Comparing methods with experiment: lattice constant c

### Ba2BiSbO6 (R-3)
| source | value | notes |
|---|---|---|
| DFT-r2SCAN | 14.73 Å | calculated |
| DFT-PBEsol | 14.62 Å | calculated |
| DFT-HSE06 | 14.7 Å | calculated |
| DFT-PBE | 14.84 Å | calculated |
| expt. | 14.781 Å | diffraction |
| expt. | 14.781 Å | diffraction |

### BaAu5 (P6/mmm)
| source | value | notes |
|---|---|---|
| DFT (LDA) | 4.467 Å | calculated |
| DFT-r2SCAN | 4.558 Å | calculated |
| DFT-PBEsol | 4.532 Å | calculated |
| expt. | 4.542 Å | diffraction |
| expt. | 4.54 Å | CaZn5 type |

### Ba3InS4Cl (I4/mcm)
| source | value | notes |
|---|---|---|
| revPBE+D3 | 14.39 Å | calculated |
| DFT (LDA) | 14.19 Å | calculated |
| revPBE | 14.67 Å | calculated |
| DFT-r2SCAN | 14.49 Å | calculated |
| rev-vdW-DF2 | 14.44 Å | calculated |
| DFT-PBE | 14.55 Å | calculated |
| PBE0 | 14.45 Å | calculated |
| DFT-PBEsol | 14.32 Å | calculated |
| expt. | 14.381 Å | 296 K, diffraction |

### LiZnSb (P63mc)
| source | value | notes |
|---|---|---|
| DFT (LDA) | 7.004 Å | calculated |
| expt. | 7.157 Å | GaGeLi type, diffractometer |
| expt. | 7.154 Å | powder XRD |

### CdSnF6 (R-3)
| source | value | notes |
|---|---|---|
| DFT-PBEsol | 14.75 Å | calculated |
| DFT-PBE | 14.85 Å | calculated |
| expt. | 14.47 Å | diffraction |

### LiPd2BiO4 (P4/nmm)
| source | value | notes |
|---|---|---|
| DFT-PBE | 4.42 Å | calculated |
| expt. | 4.356 Å | diffraction |

### HfMn2 (P63/mmc)
| source | value | notes |
|---|---|---|
| DFT (LDA) | 7.948 Å | calculated |
| DFT-PBEsol | 8.015 Å | calculated |
| expt. | 8.237 Å | MgZn2 type (C14) |

### HP3-SiS2
| source | value | notes |
|---|---|---|
| DFT-r2SCAN | 8.696 Å | calculated |
| DFT-PBEsol | 8.606 Å | calculated |
| PBE+D3(BJ) | 8.773 Å | calculated |
| DFT (LDA) | 8.619 Å | calculated |
| DFT-HSE06 | 8.667 Å | calculated |
| r²SCAN+D3(BJ) | 8.723 Å | calculated |
| DFT-PBE | 8.716 Å | calculated |
| expt. | 8.718 Å | diffraction |

### PrAg2Si2 (I4/mmm)
| source | value | notes |
|---|---|---|
| DFT-PBE | 10.77 Å | calculated |
| expt. | 10.68 Å | diffraction |

### PbBi4Te7 (P-3m1)
| source | value | notes |
|---|---|---|
| r²SCAN+D3(BJ) | 24.63 Å | calculated |
| rev-vdW-DF2 | 24.21 Å | calculated |
| PBE+D3(BJ) | 23.93 Å | calculated |
| expt. | 23.879 Å | powder, X-ray diffraction |

### NiAs-type RhBi
| source | value | notes |
|---|---|---|
| DFT-r2SCAN | 5.688 Å | calculated |
| DFT-PBE | 5.72 Å | calculated |
| DFT-PBEsol | 5.634 Å | calculated |
| expt. | 5.669 Å | NiAs type |
| expt. | 5.664 Å | NiAs type, 293 K |
| expt. | 5.66 Å | B8 |
| expt. | 5.663 Å | B8_1 (NiAs type) |

### Ho5Ni2Sb (I4/mcm)
| source | value | notes |
|---|---|---|
| DFT-PBE | 13.27 Å | calculated |
| expt. | 13.286 Å | diffraction |

### Dy3NiGaS7 (P63)
| source | value | notes |
|---|---|---|
| DFT-PBE | 6.173 Å | calculated |
| expt. | 6.078 Å | powder XRD |

### Zr2SC MAX phase (P63/mmc)
| source | value | notes |
|---|---|---|
| DFT-PBEsol | 12.1 Å | calculated |
| DFT-PBE | 12.22 Å | calculated |
| DFT-r2SCAN | 12.2 Å | calculated |
| expt. | 12.1 Å | hexagonal |
| expt. | 12.145 Å | powder XRD |

### BaPd2P4 (I4/mmm)
| source | value | notes |
|---|---|---|
| DFT-r2SCAN | 5.963 Å | calculated |
| expt. | 5.936 Å | single crystal, single-crystal X-ray diffraction |

### Sr2MgMoO6 (I4/m)
| source | value | notes |
|---|---|---|
| DFT-PBE | 8.033 Å | calculated |
| DFT-HSE06 | 7.939 Å | calculated |
| DFT-PBEsol | 7.949 Å | calculated |
| expt. | 7.923 Å | 298 K, neutron powder diffraction |